{"compound": "LiCdSb", "space_group": "F-43m", "method": "B3PW91", "calculated lowest direct band-gap energy E_dir [eV]": 1.363}
{"compound": "NbMoRu", "space_group": "#129", "method": "DFT (r2SCAN)", "ρλ along the c-axis [10⁻¹⁶ Ω m²]": 14.09}
{"compound": "HfTaC2", "space_group": "Pmmn", "method": "r2SCAN+SOC", "atomic volume [Å^3/atom]": 11.7}
{"compound": "Sc2ZrIn", "space_group": "#123", "system": "(001) plane strained biaxially by -2%", "method": "DFT-PBEsol", "atomic volume [Å^3/atom]": 22.0}
{"compound": "Ba2CuO3", "space_group": "#71", "system": "+1% [001] uniaxial strain", "method": "hybrid DFT (HSE06)", "atomic volume [Å^3/atom]": 17.0}
{"compound": "Ag2ZnSiSe4", "space_group": "I-4", "method": "DFT (LDA)", "m_e* [m_e]": 0.09}
{"compound": "FrPtF6", "space_group": "#166", "system": "(0001) plane strained biaxially by +2%", "method": "r2SCAN-L", "atomic volume [Å^3/atom]": 18.7}
{"compound": "Zr2Ta5NbO12", "space_group": "P1", "method": "DSH", "calculated E_gap [eV]": 2.33}
{"compound": "Hf2Zr8CuAu", "space_group": "I4/mmm", "method": "DFT-PBEsol", "electronic density of states near the Fermi level (within about 0.4 eV) [states/eV per atom]": 1.084, "highest Γ-point phonon frequency of the simulation cell [cm⁻¹]": 207.9, "HfZr4Cu–HfZr4Au mixing energy (P4/mmm endmembers as reference) [meV/atom]": 5.058}
{"compound": "N2S3O", "space_group": "#9", "system": "pressure: 2 GPa", "method": "MACE-MPA-0+D3(BJ) (machine-learned potential)", "remark": "doubtful: it relaxed to a cell whose proportions differ from the given one's by over 8%", "atomic volume [Å^3/atom]": 16.8}
{"compound": "W2Mn3CoGa2", "space_group": "#107", "method": "DFT-PBEsol", "mass density [g/cm3]": 12.22, "mean NN distance [Å]": 2.502, "unit cell dimension a [Å]": 4.178, "length of lattice vector c [Å]": 11.38, "average distance from Co to its 12 nearest neighbors [Å]": 2.653, "average distance from Mn to its 12 nearest neighbors [Å]": 2.651}
{"compound": "TiPt6Si4", "space_group": "P-6m2", "method": "DFT-PBEsol", "atomic volume [Å^3/atom]": 14.8}
{"compound": "MgPbP2O8", "space_group": "#12", "system": "at the lattice parameters of MgSnP2O8", "method": "B3PW91", "calculated lowest direct band-gap energy E_dir [eV]": 3.208}
{"compound": "Li2NbPO6", "space_group": "#148", "method": "SevenNet-0 (machine-learned potential)", "elastic stiffness coefficient c44 [GPa]": 136.3, "ν_H": 0.230, "longitudinal acoustic velocity (polycrystalline average) [km/s]": 8.956, "v_t (polycrystal) [km/s]": 5.301, "θ_D from the mean sound velocity [K]": 835.3}
{"compound": "NaBrF2", "space_group": "P63/mmc", "system": "-1.5% uniaxial strain along [0001]", "method": "AM05", "one-third of the trace of the high-frequency dielectric tensor": 2.424, "orientationally averaged refractive index in the long-wavelength limit": 1.557, "Δn (n_e − n_o)": 0.264}
{"compound": "Cu3Au-type MnPt3", "system": "(110) plane strained biaxially by -1.6%", "method": "PBEsol+SOC", "electronic density of states near the Fermi level (within about 0.2 eV) [states/eV per atom]": 0.853, "maximum spin magnetic moment on a single atom [μ_B]": 3.665, "maximum on-site orbital magnetic moment (absolute value) [μ_B]": 0.021, "observed": "unstrained MnPt3 (Cu3Au type, Pm-3m): ordered moment = 3.64 μB (for Mn, ordered state)"}
{"compound": "W2IrNi", "space_group": "#47", "system": "at the lattice parameters of W2IrPt", "method": "DFT (LDA)", "electronic density of states near the Fermi level (within about 0.2 eV) [states/eV per atom]": 0.791, "mean Fermi velocity ⟨v_F⟩ [10⁵ m/s]": 3.512}
{"compound": "In3Se2S2", "space_group": "#12", "method": "r2SCAN+D3(BJ)", "formation enthalpy [eV/atom]": -0.72}
{"compound": "CsRbK2Cl4", "space_group": "#10", "method": "TPSS", "remark": "doubtful", "directional harmonic mean hole mass ⟨1/m_h*⟩⁻¹ [m_e]": 1.958}
{"compound": "Cu5In", "space_group": "#12", "system": "(001) plane strained biaxially by -3%", "method": "DFT (r2SCAN)", "longest Cu bond length in the first coordination shell [Å]": 2.731, "out-of-plane strain normal to (001) [%]": 2.486}
{"compound": "Mn2CoGe", "space_group": "F-43m", "system": "+4.5% shear strain between [110] and [001]", "method": "MACE-MPA-0 (machine-learned potential)", "lowest zone-center optical phonon frequency (negative if imaginary) [cm⁻¹]": 188.9}
{"compound": "Mg2Zn2Se3Te", "space_group": "Cm", "method": "DFT (r2SCAN)", "remark": "doubtful", "directional harmonic mean hole mass ⟨1/m_h*⟩⁻¹ [m_e]": 0.467}
{"compound": "Sc2O2IBr", "space_group": "#12", "method": "rVV10", "formation enthalpy [eV/atom]": -2.90}
{"compound": "Ta2O5", "space_group": "#65", "system": "P2/m starting geometry", "method": "hybrid DFT (HSE06)", "formation enthalpy [eV/atom]": -2.94, "observed": "Ta2O5 (phase not stated): formation enthalpy = -3.094 eV/atom (298 K)"}
{"compound": "Ag2HgGeTeSSe2", "space_group": "P1", "method": "MS1", "atomic volume [Å^3/atom]": 27.2}
{"compound": "Ca2AgGa", "space_group": "Fm-3m", "method": "hybrid DFT (HSE06)", "formation enthalpy [eV/atom]": -0.34}
{"compound": "MgCN2", "space_group": "#194", "system": "sheared by +4.5% between the [1-100] and [0001] axes", "method": "HISS", "calculated E_gap [eV]": 5.66}
{"compound": "CsS", "space_group": "#187", "method": "DFT (r2SCAN)", "atomic volume [Å^3/atom]": 39.7, "observed": "CsS (Immm): volume = 43.97 Å³/atom (diffraction)"}
{"compound": "TiRhAg2", "space_group": "I4/mmm", "system": "at 1.5 GPa", "method": "DFT (r2SCAN)", "remark": "doubtful", "lowest zone-center optical phonon frequency (negative if imaginary) [cm⁻¹]": 52.08}
{"compound": "TaGaSeCl4", "space_group": "#5", "method": "optB88-vdW", "atomic volume [Å^3/atom]": 25.7}
{"compound": "LaCaSi4", "space_group": "I-4m2", "system": "on the lattice of SrCaSi4", "method": "DFT-PBEsol", "ab-plane electron-phonon resistivity at room temperature [uOhm cm]": 27.27, "phonon resistivity ρ_ph parallel to c at room temperature [uOhm cm]": 54.68, "electron-phonon interaction constant lambda": 0.507, "average distance an electron travels between collisions at room temperature [nm]": 5.965}
{"compound": "NaKHgTe", "space_group": "#216", "method": "DFT-PBEsol", "calculated lowest direct band-gap energy E_dir [eV]": 1.304}